First-principles data

According to PBEsol, Ga4As3Sb in Cm, #8 has a formation energy of -0.24 eV per atom.
According to WC, intermetallic TiFeCoNi in P4mm, #99 (remark: doubtful: it includes the strain energy of another functional's geometry) has a formation energy of -0.18 eV per atom.
At the PET-OMat-S+D3(BJ) (machine-learned potential) level, Ga4SeS3 in P3m1, #156 shows a formation energy of -0.67 eV per atom.
According to PBEsol, the lanthanum bismuth aluminum oxide LaBiAl2O6 in P4/nbm, #125 (remark: doubtful: it includes the strain energy of another functional's geometry) has a formation energy of -2.82 eV per atom.
At the PET-OMat-S (machine-learned potential) level, intermetallic MnPt5Ni6 in P4/mmm, #123 shows a formation energy of -0.09 eV per atom.
According to PBE, NbWGeSi3 in Cm has a formation energy of -0.32 eV per atom.
According to r2SCAN+D3(BJ), Al3PAs2 in I-4m2, #119 (remark: doubtful: it includes the strain energy of another functional's geometry) has a formation energy of -0.64 eV per atom.
According to BLYP, the hafnium niobium vanadium nitride HfNb2V3N6 in P3m1, #156 (remark: doubtful: it includes the strain energy of another functional's geometry) has a formation energy of -1.23 eV per atom.
According to PBE, Ga2Al2AsP3 in Fmm2, #42 has a formation energy of -0.49 eV per atom.
According to PBE, Ca2SrTi3O9 in Amm2 (remark: doubtful: it includes the strain energy of another functional's geometry) has a formation energy of -3.08 eV per atom.
At the LDA level, GeReS2Se2 in P3m1, #156 (remark: doubtful: it includes the strain energy of another functional's geometry) shows a formation energy of -0.18 eV per atom.
According to LDA, intermetallic Co2BeGa in Fm-3m, #225 has a formation energy of -0.35 eV per atom.
According to MACE-MPA-0 (machine-learned potential), intermetallic CoNi3Cu2Sn2 in Pm, #6 has a formation energy of -0.06 eV per atom.
At the MACE-MPA-0 (machine-learned potential) level, the strontium zirconium niobium oxide Sr2ZrNbO6 in P4/mmm, #123 (started as P4/mmm) shows a formation energy of -3.11 eV per atom.
According to MACE-MPA-0 (machine-learned potential), the indium lead selenide InPbSe2 in P4/mmm, #123 has a formation energy of -0.49 eV per atom.
At the LDA level, Si5C4Ge in R3m shows a formation energy of 0.00 eV per atom.
According to PBE+U, the lutetium manganese oxide Lu2Mn2O5 in Pbam, #55 has a formation energy of -2.97 eV per atom.
According to rVV10, AlB3N4 in Imm2 has a formation energy of -0.91 eV per atom.
At the revTPSS level, the hafnium titanium vanadium nitride Hf2Ti2VN5 in Imm2, #44 (remark: doubtful: it includes the strain energy of another functional's geometry) shows a formation energy of -1.64 eV per atom.
According to PBEsol, VO2 in P21/c has a formation energy of -2.38 eV per atom. Experimentally, it has a formation enthalpy of -715.5 kJ/mol (298 K).
At the PET-OMat-S (machine-learned potential) level, intermetallic MnPdNi6 in P4/mmm, #123 shows a formation energy of -0.04 eV per atom.
At the PBEsol level, titanium orthosilicate in F-43m, #216 shows a formation energy of -2.95 eV per atom.
At the PBEsol level, bismuth oxyselenide in I4/mmm, #139 (remark: doubtful: it includes the strain energy of another functional's geometry) shows a formation energy of -1.01 eV per atom. In the lab, it shows a formation enthalpy of -437.7 kJ/mol, or -0.9072 eV/atom (298 K, temperature dependence of measured decomposition pressure).
At the PET-OMat-S (machine-learned potential) level, the indium aluminum antimonide InAlSb2 in R3m, #160 shows a formation energy of -0.11 eV per atom.
According to vdW-DF-cx, the potassium barium hydride KBaH3 in Pm-3m, #221 has a formation energy of -0.26 eV per atom.
According to PET-OMAD-S (machine-learned potential), TaW in P3m1 has a formation energy of 0.35 eV per atom.
According to PBE, the lithium cobalt nitride LiCo6N4 in P-6m2, #187 (remark: doubtful) has a formation energy of 0.27 eV per atom.
According to PBE, K2Cd2Cl3I3 in P-4m2, #115 has a formation energy of -1.19 eV per atom.
At the PET-OMAD-S (machine-learned potential) level, a two-dimensional crystal of hafnium tin selenide HfSnSe4 shows a formation energy of -0.78 eV per atom.
At the MACE-MPA-0 (machine-learned potential) level, Mg2Sn2S3Se in Pm, #6 shows a formation energy of -0.84 eV per atom.
At the PBE level, the manganese iridium carbide Mn2IrC2 in Cmcm, #63 shows a formation energy of 0.33 eV per atom.
At the LDA level, intermetallic Au3CuIn4 in P2/m, #10 (remark: doubtful: it includes the strain energy of another functional's geometry) shows a formation energy of -0.17 eV per atom.